Fe2RhCo (space group Cmmm) by DFT (LDA) (remark: doubtful: it includes the strain energy of another functional's geometry) -> ΔEf 0.11 eV/atom
Hg3S2Se (space group #146) by DFT-PBE (remark: doubtful: it includes the strain energy of another functional's geometry) -> ΔEf -0.20 eV/atom
In4P3Cl3 (space group Cm) by DFT-PBE -> ΔEf -0.44 eV/atom
LiAg7 (space group #225) by DFT-PBE -> ΔEf -0.07 eV/atom
MgSn5O6 (space group #99) by AM05 (remark: doubtful: it includes the strain energy of another functional's geometry) -> ΔEf -1.41 eV/atom
Mo2S2SeTe (space group P3m1) by DFT (LDA) -> ΔEf -0.74 eV/atom
Mg3CdZn4O8 (space group #6) by SevenNet-0+D3(BJ) (machine-learned potential) -> ΔEf -1.89 eV/atom
BaSc2HfO6 (space group #155) by MACE-MPA-0 (machine-learned potential) -> ΔEf -3.31 eV/atom
HfRuMoN3 (space group #107) by DFT-PBEsol -> ΔEf -0.59 eV/atom
Rb3MnO3 (space group #14) by PBE+U -> ΔEf -1.66 eV/atom
TaMoW2 (space group #216) by DFT (LDA) (remark: doubtful: it includes the strain energy of another functional's geometry) -> ΔEf -0.11 eV/atom
CsCaMn4As4 (space group #123) by DFT-PBE -> ΔEf -0.47 eV/atom
ScGaN2 (space group #166) by DFT-PBEsol -> ΔEf -1.13 eV/atom
VMoGeSi3 (space group Amm2) by DFT-PBEsol -> ΔEf -0.46 eV/atom
BeZn3Hg3S7 (space group #160) by DFT-PBE -> ΔEf -0.51 eV/atom
InRuF4 (space group #215) by DFT-PBEsol -> ΔEf -1.19 eV/atom
HfOsSi (space group #189) by PET-OMat-S (machine-learned potential) -> ΔEf -0.85 eV/atom
AlVC2 (space group #160) by DFT-PBE -> ΔEf 0.10 eV/atom
shandite Ni3Pb2S2 by vdW-DF2 -> ΔEf -0.35 eV/atom
Ca2AsVO6 (space group #87) by DFT (LDA) (remark: doubtful: it includes the strain energy of another functional's geometry) -> ΔEf -2.53 eV/atom
YGa4N5 (space group Immm) by PET-OMAD-S (machine-learned potential) -> ΔEf -0.43 eV/atom
LaIr3GeSi (space group P63/mmc) by DFT-r2SCAN (remark: doubtful: it includes the strain energy of another functional's geometry) -> ΔEf -0.87 eV/atom
LuMn2Sb2 (space group #164) by DFT-r2SCAN (remark: doubtful: it includes the strain energy of another functional's geometry) -> ΔEf -0.46 eV/atom
L10 AuCu (space group P4/mmm) by PBE+D3(BJ) (remark: doubtful: it includes the strain energy of another functional's geometry) -> ΔEf -0.04 eV/atom; vs observed: formation enthalpy -18 kJ/mol (at 320 K, by liquid tin solution calorimetry)
Mg5S2Se2Te (space group I4mm) by PET-MAD-S 1.6 (machine-learned potential) -> ΔEf -1.42 eV/atom
WMo3N4 (space group P-3m1) by DFT (LDA) -> ΔEf -0.80 eV/atom
Sr2ZrHfO6 (space group #38) by DFT (LDA) (remark: doubtful: it includes the strain energy of another functional's geometry) -> ΔEf -3.81 eV/atom
CuGeO2, two-dimensional structure by DFT-PBEsol -> ΔEf -0.75 eV/atom
BaSrSi4 (space group P2/m) by PET-OMAD-S (machine-learned potential) -> ΔEf -0.41 eV/atom
CoNi2CuAl4 (space group #47) by DFT-PBEsol -> ΔEf -0.55 eV/atom
Ba2PrMn3O9 (space group #165) by PBE+U -> ΔEf -2.60 eV/atom
InAg7O4 (space group #166) by DFT-PBEsol -> ΔEf -0.15 eV/atom